Simulation summary

1. α-stannous oxide in No. 129: vdW-DF (remark: doubtful: it relaxed to a cell whose proportions differ from the given one's by over 8%) cell volume per atom 21 Å³ per atom; vs measured: volume = 17.48 Å³/atom (diffraction)
2. Ni3In2Sb2 in No. 12, -1.5% (001) biaxial strain: r2SCAN cell volume per atom 18 Å³ per atom
3. Sr2FeO3F in No. 129, in the ferromagnetic phase: PBEsol cell volume per atom 14 Å³ per atom; vs measured: Sr2FeO3F (P4/nmm): volume = 13.95 Å³/atom (diffraction)
4. HgZn2S2Se in No. 156: Stillinger-Weber (force field) cell volume per atom 23 Å³ per atom